Simulation summary

monoclinic Ga2V2O7 (No. 12), (010) slab, 12.8 Å thick film
functional: r2SCAN
largest spin moment on one atom: 0.832 μB

β-lithium hexafluorovanadate(III)
functional: PBEsol
largest spin moment on one atom: 1.597 μB

tetragonal K2NaTiOF5 (No. 107), neutral V_K, simulation box of 30 atoms
functional: DD-RSH-CAM
remark: doubtful: the run may have ended in a false, metastable or unconverged electronic or spin state
largest spin moment on one atom: 0.530 μB

monoclinic NiSb15Te12 (No. 8)
functional: r2SCAN
remark: doubtful
largest spin moment on one atom: 0.156 μB

tetragonal Mg3MnO4 (No. 139), (100) slab, 8.5 Å thick film
functional: HSE06
remark: not the ground state
largest spin moment on one atom: 4.373 μB

monoclinic TbH2O2Cl (No. 11)
functional: r2SCAN
remark: not the ground state
largest spin moment on one atom: 5.828 μB

rhombohedral KVS2O8 (No. 148)
functional: SOGGA
largest spin moment on one atom: 1.847 μB

zircon-type holmium orthophosphate, (110) slab, 9.8 Å thick film
functional: HSE06
largest spin moment on one atom: 3.941 μB

rhombohedral InNiO3 (No. 161), (11-20) slab, 10.4 Å thick film
functional: EV93
largest spin moment on one atom: 0.934 μB

monoclinic RbEuS2O8 (No. 15)
functional: TM
largest spin moment on one atom: 5.915 μB

UPd2S4 (C2/c)
functional: PBEsol+SOC
remark: doubtful: the moment doesn't fit the electron count, so bands are partly filled on this k-mesh
largest spin moment on one atom: 1.482 μB
largest orbital moment on one atom, in size: 2.346 μB

tetragonal HoAu2 (No. 139)
functional: r2SCAN
largest spin moment on one atom: 3.879 μB
lab value: ordered moment = 6.4 μB (for Ho, neutron powder diffraction)

rhombohedral RbAmO2F2 (No. 166), (11-20) slab, 8.5 Å thick film
functional: HSE06
largest spin moment on one atom: 3.527 μB

tetragonal CsGdTe4 (No. 125)
functional: r2SCAN
largest spin moment on one atom: 7.096 μB

MnCoO4 (Imma)
functional: HSE06
largest spin moment on one atom: 2.797 μB

monoclinic AlVO3 (No. 12)
functional: r2SCAN
largest spin moment on one atom: 1.869 μB

orthorhombic ScMnAlS4 (No. 74)
functional: SCAN+rVV10
largest spin moment on one atom: 4.385 μB

BaMnF4 (Cmc21), (010) surface, 22.6 Å film
functional: HSE06
remark: not the ground state
largest spin moment on one atom: 4.428 μB

monoclinic MnAt2 (No. 12)
functional: LDA
largest spin moment on one atom: 4.716 μB

RbFeS2 (C2/m)
functional: MS-B86bl
largest spin moment on one atom: 2.896 μB
lab value: RbFeS2 (C2/c): ordered moment = 1.83 μB (for Fe)

tetragonal FrK2CrO4 (No. 121), (100) slab, 9.6 Å thick film
functional: HSE06
largest spin moment on one atom: 0.853 μB

B-tantala, Ir_Ta, x_Ir = 25%
functional: r2SCAN
remark: doubtful
largest spin moment on one atom: 0.880 μB

delafossite LaCuO2 (R-3m), Se substituting for Cu, 1 in 8
functional: r2SCAN
remark: doubtful: the result may have an error that comes from the set-up or the analysis
largest spin moment on one atom: 0.243 μB

Pb2As3O6Br (P21/m), Sn substituting for As (site 1 of 3), 1 in 12
functional: PBEsol
remark: doubtful: differences from other cells or methods may come from unequal k-meshes, smearings or other settings
largest spin moment on one atom: 0.124 μB